DFT (PBEsol) predicts that NbSiC2 [Pmn21] has a calculated Eg of 0.0 eV.
MS-PBEl predicts that Mn2AlSi [P4/mmm] has a calculated Eg of 0.0 eV.
DFT (PBEsol) predicts that a CaAuAgIn(110) slab [F-43m] (7.3 Å film) has a calculated Eg of 0.0 eV.
HISS predicts that a (110) slab of Y4PtIn3 (about 10 Å thick (on the ordered crystal's own axes), with Lu for the outermost Y) has a calculated Eg of 0.0 eV.
DFT-LDA gives Sr2IrCuO6 [I4/m] (remark: not the ground state) a calculated Eg of 0.0 eV.
TASK predicts that a sheet of SiBiTe3 [P-31m] (1 layer) has a calculated Eg of 2.2 eV. In the lab, bulk SiBiTe3 (R-3) shows a band gap of 0.25 eV (infrared absorption edge).
r²SCAN+rVV10 gives PtAgO2 [C2/m] a calculated Eg of 0.3 eV.
mBEEF predicts that a WMoCr(100) slab [P4/nmm] (7.6 Å film) has a calculated Eg of 0.0 eV.